Compound & Space group & Case & Functional & Remark & Result & measured \\
\hline
trigonal BaSr$_{2}$Mn$_{3}$O$_{9}$ & P-3m1 & - & PET-OMat-S (machine-learned potential) & not the ground state & volume per atom 12.1 Å³/atom & - \\
SnSe2 & - & sheet & HSE06@PBE & - & E$_{vac}$ − E$_{VBM}$ 6.51 eV & - \\
Ruddlesden-Popper Sr$_{2}$TiO$_{4}$ & I4/mmm & at 15 GPa & DFT (PBEsol) & without LO-TO splitting & highest-frequency Γ mode without LO–TO splitting 663 cm-1 & Sr2TiO4 (I4/mmm) at ambient pressure: highest zone-centre phonon = 578 cm⁻¹ (powder, Raman) \\
monoclinic HfO2 & P21/c & - & PBE0 & - & computed electronic band gap 6.37 eV & band gap = 5.9 eV \\
monoclinic KLaSiS$_{4}$ & P2$_{1}$/m & - & r2SCAN meta-GGA & - & computed minimum direct band gap 3.143 eV & - \\
NaFeF3 & Cmcm & spins ferromagnetic & r2SCAN meta-GGA & doubtful: it includes the strain energy of another functional's geometry & formation energy from the elements -2.61 eV per atom & - \\
cubic ThSn & Pm-3m & - & PET-OMat-S (machine-learned potential) & - & volume per atom 29.2 Å³/atom & - \\
zinc-blende AgBr & - & +1.5% biaxial strain in the (001) plane, other dimensions held & PBEsol+D3(BJ) & - & m$_{h}$* (harmonic average over directions) 0.459 m₀; energy relative to the unstrained structure 2.752 meV/atom; average in-plane stress (tensile positive) 1.176 GPa & unstrained AgBr (Fm-3m): hole mass = 1.1 m_e (polaron mass, cyclotron resonance) \\
monoclinic Mg$_{3}$N$_{2}$O$_{8}$ & P2$_{1}$/c & -1% uniaxial strain along [001] & PBE0@PBE & - & computed minimum direct band gap 8.006 eV & - \\
orthorhombic KLaTi$_{2}$O$_{6}$ & Amm2 & - & revPBE & - & volume per atom 12.7 Å³/atom & - \\
cubic Ca$_{2}$SbPS$_{6}$ & Fm-3m & - & optB86b-vdW & - & electronic density of states near the Fermi level (within about 0.2 eV) 0.472 states/eV per atom & - \\
Au5Sn & R32 & -0.8% biaxial strain in the (10-10) plane & MACE-MPA-0 (machine-learned potential) & - & volume per atom 19.0 Å³/atom & unstrained Au5Sn (R32): volume = 17.88 Å³/atom (diffraction) \\
cubic Ag$_{2}$SeBr$_{6}$ & Fm-3m & - & DFT (PBEsol) & - & formation energy from the elements -0.08 eV per atom & - \\
tetragonal Cd$_{4}$Sb$_{2}$O & I4/mmm & - & RPBE & - & computed electronic band gap 0.00 eV & - \\
BaHgGeSe4 & Ama2 & +1.8% shear strain between [001] and [010] & DFT (PBE) & - & computed electronic band gap 1.35 eV & unstrained BaHgGeSe4 (Ama2): band gap = 2.49 eV (powder) \\
4H-SiC & - & - & GLLB-SC & - & computed minimum direct band gap 4.723 eV & SiC (cubic, F-43m): smallest direct gap = 6.0 eV (300 K) \\
rhombohedral Ba$_{4}$PdO$_{6}$ & R-3c & - & DFT (PBEsol) & doubtful: it includes the strain energy of another functional's geometry & formation energy from the elements -2.16 eV per atom & - \\
CdCaO2 & P-4m2 & - & PET-OMat-S (machine-learned potential) & without LO-TO splitting & highest-frequency Γ mode without LO–TO splitting 430 cm-1 & - \\
high-temperature clinoenstatite (MgSiO3) & C2/c & +1.5% biaxial strain in the (001) plane & PET-OMat-S (machine-learned potential) & - & volume per atom 11.4 Å³/atom & unstrained MgSiO3 (Pbca): volume = 10.41 Å³/atom (diffraction) \\
rhombohedral SnGeSi$_{6}$ & R3m & +3.6% biaxial strain in the (0001) plane & DFT (PBE) & - & out-of-plane strain normal to (0001) -1.429 % & - \\
tetragonal NaBaIn$_{2}$GaP$_{4}$ & P-42m & -3% uniaxial strain along [001] & DFT (PBE) & - & mean transverse strain ε$_{trans}$ 0.964 % & - \\
Cu2H2OS & Pm & -1.6% biaxial strain in the (001) plane & DFT (PBE) & - & energy relative to the unstrained structure 1.154 meV/atom; average in-plane stress (tensile positive) -0.863 GPa & - \\
luzonite-type In$_{3}$GaAs$_{4}$ & P-43m & +3% biaxial strain in the (001) plane & HSE06 hybrid DFT & doubtful: the step to a band edge, which was taken from another method's bands, may not hold here & computed electronic band gap 0.00 eV & unstrained In3GaAs4 (alloy, F-43m): band gap = 0.57 eV (13 K, photoluminescence) \\
orthorhombic CaZnO$_{2}$ & Cmmm & - & rigid-ion Morse (force field) & - & lowest optical-branch frequency at the BZ center (negative for an imaginary mode) 30.68 cm-1 & - \\
PbZnSe2 & R-3m & -3.6% biaxial strain in the (0001) plane & r2SCAN meta-GGA & - & computed electronic band gap 0.00 eV & - \\
orthorhombic PbBiO$_{2}$Cl & Cmcm & -3% biaxial strain in the (100) plane, other dimensions held & DFT (PBEsol) & - & ⟨d$_{NN}$⟩ 2.437 angstrom; minimum first-shell coordination distance d$_{min}$ of Cl 3.152 angstrom; longest Cl bond length in the first coordination shell 3.553 angstrom & - \\
cubic HfC & Fm-3m & on the lattice of TaC & PBE+SOC & - & electronic density of states near the Fermi level (within about 0.2 eV) 0.121 states/eV per atom & - \\
rhombohedral BiI$_{3}$ & R-3 & - & PBE+D3 & - & formation energy from the elements -0.77 eV per atom & formation enthalpy = -150 kJ/mol, or -0.389 eV/atom (298 K) \\
KH2N & I-4 & - & DFT (PBEsol) & - & formation energy from the elements -0.39 eV per atom & KH2N (P21/m): formation enthalpy = -128.9 kJ/mol (single crystal, 298 K) \\
YLuAl2O6 & I-42m & - & MACE-MPA-0 (machine-learned potential) & - & volume per atom 10.1 Å³/atom & - \\
cubic MnMg$_{2}$In & Fm-3m & - & DFT-LDA & - & electronic density of states near the Fermi level (within about 0.2 eV) 0.537 states/eV per atom; mean Fermi speed 6.146 10⁵ m/s; spin polarization near the Fermi level -40.73 %; maximum local spin moment 4.123 μB & - \\
orthorhombic Li$_{2}$Pt$_{5}$Zn$_{5}$ & Cmm2 & -0.5% biaxial strain in the (001) plane & DFT (PBEsol) & - & volume per atom 16.3 Å³/atom & - \\